Simulation summary

## Ti3Mo2Cu [P-3m1], on the lattice of Ti3Ni2Cu
DFT (r2SCAN) results
density of states within about 0.2 eV of the Fermi energy: 0.740 states/eV per atom

## ordered ZnS₀.₂₅Te₀.₇₅ [P3m1, No. 156]
Stillinger-Weber (force field) results
mean atomic volume: 26.1 Å³ per atom

## MnCo2Ge [Fm-3m], +2% biaxial strain in the (111) plane
DFT (LDA) results
density of states within about 0.2 eV of the Fermi energy: 0.339 states/eV per atom
average vF: 4.896 10⁵ m/s
spin polarisation of the electronic states near the Fermi level: 88.46 %
maximum site-projected spin moment: 3.272 μB
experimental value: unstrained MnCo2Ge (Fm-3m): ordered moment = 3.61 μB (for Mn, spin moment, neutron scattering)

## Cr₅B₃ [I4/mcm, No. 140]
HISS results
mean atomic volume: 8.7 Å³ per atom
experimental value: volume = 9.91 Å³/atom (diffraction)